Calculated properties

Task: estimate the r²SCAN result for the (001) surface of pekovite (SrSi₂B₂O₈) (2 O termination above SrB₂O, from the bulk band edges).
Answer: conduction band minimum below the vacuum level 1.02 eV

Q: What does r²SCAN give for Cu₃POSe₃(110) in Cm, No. 8 (a half-occupied layer of Se termination above CuSe)?
A: The work function φ is 5.31 eV.

Task: estimate the r²SCAN result for a random solid solution of V₂.₂₅Mo₀.₇₅B₂ in P4/mbm, No. 127.
Answer: ΔE_f -0.73 eV/atom

Task: estimate the r²SCAN result for FeTi₂P₃O₁₂(101̄1) in R3̄c, No. 167 (Ti termination above O).
Answer: work function φ 4.11 eV

Task: estimate the r2SCAN+U on a learned potential's paths result for interstitial Ba (Baᵢ) diffusion in V₂Ba₃O₇ in I4/mmm, No. 139 (ion charge: 2, path: the easiest).
Answer: migration energy ΔE_m 1.36 eV

Q: What does HSE give for the (0001) surface of BaZrV2O8 in P-3m1 (ending in half a plane of Ba over O, from the bulk band edges)?
A: The ionization potential (IP) is 6.60 eV.

Task: estimate the r²SCAN result for half-Heusler NiYSb(110) (NiYSb termination above NiYSb, from the bulk band edges).
Answer: ionization potential (IP) 3.67 eV

Task: estimate the r²SCAN result for Ni₄NdSi(010) in Cmmm, No. 65 (Ni termination above 2 Ni and, on the other side, NdSi termination above Ni).
Answer: mean surface energy γ 1.85 J m⁻² and mean surface stress (f_xx + f_yy)/2 (tension positive) 1.5 N/m

Q: What does r2SCAN+rVV10 give for ThS₂Br₂ in P1̄, No. 2?
A: The calculated bandgap in the monolayer limit is 2.68 eV, the calculated lowest single-layer direct bandgap is 2.69 eV and the calculated monolayer band gap with spin-orbit coupling is 2.69 eV.

Q: What does r2SCAN with HSE06 band edges give for Tm at the Cu position in CuGaSTe in Cc, monoclinic (optimal growth conditions for forming the defect) (remark: further charges may be stable)?
A: The defect formation energy at the valence band maximum (q = +2) is 1.29 eV, the defect formation energy at the valence band maximum (q = +1) is 2.21 eV and the defect formation energy at the valence band maximum (q = 0) is 3.02 eV.

Q: What does r2SCAN+rVV10 with HSE06 band edges give for Sr at the Ag position (SrAg) in Ga₂Ag₂TeSe₃ in C2, No. 5?
A: The (+/0) thermodynamic transition level above the valence band edge is 1.35 eV and the (+/0) thermodynamic transition level below the conduction band edge is 0.01 eV.

Q: What does HSE give for Ca₄P₂O(103) in I4/mmm, No. 139 (a half-occupied layer of Ca termination above P, from the bulk band edges)?
A: The ionization potential (IP) is 2.41 eV.

Q: What does r²SCAN give for BaSi2-type BaGe₂(100) (Ba termination above Ge, from the bulk band edges)?
A: The ionization potential (IP) is 3.33 eV.

Task: estimate the HSE result for a complex of F at an interstitial site and H at an interstitial site (Fᵢ–Hᵢ) in wurtzite GaN in P6₃mc, No. 186 (remark: F_i–H_i(+2) can rearrange into a lower defect; F_i–H_i can rearrange into a lower defect).
Answer: (2+/+) thermodynamic transition level above the valence band edge 0.03 eV and (2+/+) thermodynamic transition level below the conduction band edge 3.17 eV

Task: estimate the r2SCAN with HSE06 band edges result for N at the O position (NO) in cuspidine (Ca₄Si₂O₇F₂) (4e site at (0.44, 0.23, 0.62), most favorable growth conditions for the defect) (remark: further charges may be stable).
Answer: defect formation energy at mid-gap 1.37 eV

Q: What does DD-RSH-CAM give for W at the Nb position (WNb) in NbCuO₃ in C2/m, No. 12 (crystallographic site 4i, (x, y, z) = (0.25, 0, 0.73)) (remark: further charges may be stable)?
A: The (+/0) thermodynamic transition level above the valence band edge is 1.80 eV and the (+/0) thermodynamic transition level below the conduction band edge is 1.32 eV.

Task: estimate the HSE result for Cs₂Ge₂Se₅(110) in C2/c, No. 15 (Cs termination above Se and 2 Se, from the bulk band edges).
Answer: ionization potential (IP) 4.75 eV

Task: estimate the r²SCAN result for In₆TeO₁₂ in R3̄, No. 148.
Answer: calculated min. direct gap 1.92 eV and calculated SOC-corrected band gap 1.92 eV

Task: estimate the r²SCAN result for a complex of B at the Ge position and a missing Ge atom (BGe–VGe) in zinc-blende SiGe in F4̄3m, No. 216 (atomically ordered alloy) (remark: B_Ge–v_Ge(-2) can rearrange into a lower defect; B_Ge–v_Ge(-3) can rearrange into a lower defect; at or just beyond a band edge in HSE06).
Answer: (2-/3-) thermodynamic transition level above the valence band edge 0.89 eV

Q: What does r2SCAN+rVV10 give for BaSe2 in I4/mmm?
A: The volume per atom is 32.4 Å³ per atom.
Experimentally, BaSe2 (C2/c) has a volume of 33.10 Å³/atom (diffraction).

Q: What does r2SCAN+rVV10 give for a self-trapped electron in CsTmS2 in R-3m (remark: no self-trapped carrier was found)?
A: The polaron self-trapping energy is 0.00 eV.

Q: What does r²SCAN give for Mg migration by the vacancy mechanism in Ni in Fm-3m (fcc, on Ni's site, paired with a vacancy of Ni)?
A: The 3D migration energy barrier E_m is 1.31 eV, the energy of the highest-lying transition state in which the impurity atom moves is 0.45 eV, the diffusion activation energy is 2.66 eV, the vacancy formation energy E_f is 1.52 eV and the solute–vacancy binding energy E_b (E_b > 0 for attraction) is 0.17 eV.
Experiment gives Ni (Fm-3m) an activation energy of diffusion of 56 kcal/mol (for Mg, below 1 at% Mg).

Task: estimate the r2SCAN with HSE06 band edges result for Co on Sb's site in Sb2(SO4)3 in P21/c (site 4e at 0.35 0.06 0.78) (remark: further charges may be stable).
Answer: ZPL (e⁻ capture at q = 0) 4.18 eV, lattice reorganization energy λ (e⁻ capture, initial q = 0) 1.27 eV, peak photon energy emitted if electron capture by the 0 charge state is radiative 2.91 eV and emission FWHM at 300 K for electron capture in charge state 0 0.81 eV

Task: estimate the r2SCAN with HSE06 band edges result for N at the O position (NO) in NbLi₄KO₅ in P1̄, No. 2 (crystallographic site 2i, (x, y, z) = (0.42, 0.71, 0.87)) (remark: further charges may be stable).
Answer: emission FWHM at 300 K for electron capture in charge state 0 0.74 eV

Q: What does r2SCAN+rVV10 with HSE06 band edges give for a Te-on-Bi antisite (TeBi) in BiTeI in P2₁/m, No. 11 (atomic chemical potentials pinned by the products of host decomposition)?
A: The defect formation energy at the valence band maximum (q = +1) is 0.90 eV, the defect formation energy at the valence band maximum (q = -1) is 3.17 eV, the defect formation energy at the valence band maximum (q = -2) is 4.73 eV and the defect formation energy at the valence band maximum (q = -3) is 6.24 eV.

Task: estimate the r2SCAN+U result for a random solid solution of Ni₀.₁₂₅Mg₀.₈₇₅WO₄ in P2/c, No. 13.
Answer: volume per atom 10.9 Å³ per atom

Q: What does PBE0 give for W at the Hf position (WHf) in monoclinic HfO₂ (remark: some electrons of W_Hf(-3) may be the host's own)?
A: The (-/3-) thermodynamic transition level above the valence band edge is 5.93 eV.

Task: estimate the r2SCAN with HSE06 band edges result for H at an interstitial site (Hᵢ) in Ga₂SbP in I4̄2d, No. 122 (optimal growth conditions for forming the defect).
Answer: defect formation energy at mid-gap 1.97 eV

Q: What does r2SCAN with HSE06 band edges give for interstitial Zr (Zrᵢ) in W₃ZrFr₂O₁₂ in C2, No. 5 (optimal growth conditions for forming the defect)?
A: The defect formation energy at mid-gap is 0.88 eV.

Q: What does r²SCAN give for a random solid solution of Ti₀.₅Cr₁.₅AlC in P6₃/mmc, No. 194?
A: The mean nearest-neighbor Ti–C bond distance is 2.06 Å and the mean nearest-neighbor Cr–C bond distance is 1.99 Å.

Q: What does r2SCAN+U give for NbTi₅O₁₂ in C2/m, No. 12?
A: The net magnetic moment μ is 0.06 Bohr magnetons per atom.

Task: estimate the r2SCAN+rVV10 result for In₄MnMgSe₈(101̄1) in R3m, No. 160 (a half-occupied layer of In termination above Mg and, on the other side, a half-occupied layer of In termination above In and 4 Se).
Answer: mean surface energy γ 0.64 J m⁻² and mean surface stress (f_xx + f_yy)/2 (tension positive) 0.6 N/m